Calculated properties

Y4Au3Zn (space group P4/mmm), -2% biaxial strain in the (001) plane | r2SCAN+SOC | density of states within about 0.2 eV of the Fermi energy 0.563 states/eV per atom | mean in-plane stress (negative in compression) -2.591 GPa
SrAg₂GeS₄ (space group Pmn2₁) | WC | computed band gap 1.35 eV [measured: SrAg2GeS4 (tetragonal Ag2BaGeS4 type, I-42m): band gap 1.73 eV (powder, diffuse reflectance)]
HgCd₂SSe₂ (space group Cm) | HSE06 | lattice parameter a 14.23 Å | lattice parameter b 4.293 Å | lattice constant c 6.065 Å | theoretical density 6.098 g/cm³ | average distance from each atom to its closest neighbor 2.591 Å | cell angle beta (conventional cell) 115.2 degrees
RuPd₂NiSi₄ (space group Pm), +1% [010] uniaxial strain | HSE06 | computed band gap 0.00 eV